First-principles data

When LiMgP (F-43m) is measured, the band gap is 2.3 eV (cubic MgAgAs type (C1b, half-Heusler), powder, 300 K, UV-Vis diffuse reflectance). half-Heusler LiMgP (F-43m) was studied in DFT-HSE06, where its theoretical bandgap equals 2.16 eV.